Simulation summary

In the lab, TiIr3 (Pm-3m) shows a volume of 14.36 Å³/atom (diffraction). With r²SCAN, we obtain for L12 TiIr3 (Pm-3m) a volume of 14.3 Å³/atom.
With GGA-PBEsol, we obtain for Ho6ErS8 (Fm-3m) a volume of 21.0 Å³/atom.
Calculations on YTaGe (P4/nmm) with r2SCAN+rVV10 yield a volume of 20.9 Å³/atom.
With r2SCANh, we obtain for CaLaFeMoO6 (Pc) a volume of 12.0 Å³/atom.
Experimentally, MgAl2O4 (Fd-3m) has a volume of 9.87 Å³/atom (diffraction). Calculations on MgAl2O4 spinel (Fd-3m) with PBE0 yield a volume of 9.4 Å³/atom.
With vdW-DF3-opt2, we obtain for HgCdTe2 (R3m) a volume of 35.3 Å³/atom.
Calculations on CsYTe4 (P4/nbm) with r2SCAN+rVV10 yield a volume of 37.0 Å³/atom.
Calculations on Pb3S2Cl2 (C2/m) with optB86b-vdW yield a volume of 31.7 Å³/atom.
With HSE06, we obtain for AgZn2InPo4 (I-42m) a volume of 34.6 Å³/atom.
Calculations on Sc4BSe3 (R-3m) with r²SCAN yield a volume of 19.2 Å³/atom.
With r²SCAN, we obtain for Fe3InGe2 (P6/mmm) a volume of 15.6 Å³/atom.
With r2SCANh, we obtain for ZnAlON (Pmc21) a volume of 11.0 Å³/atom.
Measurements on Sr2V2O7 (P41) find a volume of 14.50 Å³/atom (diffraction). With HSE06, we obtain for alpha-Sr2V2O7 a volume of 14.8 Å³/atom.
With r²SCAN, we obtain for hexagonal perovskite Ba3MgIr2O9 a volume of 13.6 Å³/atom.
With r²SCAN, we obtain for TiGeO4 (I41md) a volume of 9.9 Å³/atom.
As measured, Ga2O3 (C2/m) has a volume of 10.44 Å³/atom (273 K, diffraction). Calculations on α-Ga2O3 (R-3c) with PBE0 yield a volume of 9.6 Å³/atom.
Measurements on KZnAs (P63/mmc) find a volume of 26.43 Å³/atom (diffraction). With r²SCAN, we obtain for KZnAs (P63/mmc) a volume of 26.2 Å³/atom.
With GGA-PBEsol, we obtain for LaMo5O8 (P21/c) a volume of 11.3 Å³/atom.
With GGA-PBEsol, we obtain for In2AlN3 (Cmc21) a volume of 13.6 Å³/atom.
With optB86b-vdW, we obtain for AgSe (C2/m) a volume of 23.5 Å³/atom.
With r²SCAN, we obtain for Sr5Ta4O15 (P-3c1) a volume of 13.3 Å³/atom.
With r²SCAN, we obtain for C15 TaBe2 a volume of 11.5 Å³/atom.
Calculations on YAgTe2 (P-421m) with r2SCAN+rVV10 yield a volume of 29.3 Å³/atom.
With r2SCAN+rVV10, we obtain for CdPb2Sb2 (R-3m) a volume of 29.6 Å³/atom.
Calculations on HfZr4N5 (R-3m) with GGA-PBEsol yield a volume of 11.7 Å³/atom.
With HSE06, we obtain for Cu2ZnSiTe3S (Cm) a volume of 24.5 Å³/atom.
Calculations on Ba2Ge3O8 (C2/m) with r2SCANh yield a volume of 13.6 Å³/atom.
Calculations on Ga2Te3 (Cc) with HSEsol yield a volume of 30.6 Å³/atom.
Calculations on Ba2AuCd5 (Cmcm) with r²SCAN yield a volume of 28.9 Å³/atom.
With r²SCAN, we obtain for Ba2AmZrO6 (P4/mmm) a volume of 15.9 Å³/atom.
With r²SCAN, we obtain for TiGe2O6 (C2/c) a volume of 12.9 Å³/atom.
As measured, MgSn(BO3)2 (R-3) has a volume of 9.55 Å³/atom (diffraction). With HSE06+D3, we obtain for MgSn(BO3)2 (R-3) a volume of 9.4 Å³/atom.